HSE06 hybrid DFT gives SiO2 (silica) in P21/c (-2.25% (100) biaxial strain) a calculated lowest direct band-gap energy E_dir of 7.441 eV and a harmonic mean of the directional hole effective masses of 2.464 m₀. Experimentally, unstrained SiO2 (P42/mnm) has an optical gap of 8.75 eV (single crystal, 290 K, optical absorption threshold).
HISS gives C7H6N2O8 in C2 a calculated lowest direct band-gap energy E_dir of 3.932 eV.
HSE06+D3(BJ) predicts that C1 I2 Y2 in P-3m1 has a calculated lowest direct band-gap energy E_dir of 1.566 eV.
r2SCAN meta-GGA predicts that hexagonal gallium(III) sulfide in P61 has a calculated lowest direct band-gap energy E_dir of 2.313 eV. When Ga2S3 (Cc) is measured, the band gap is 3.2 eV.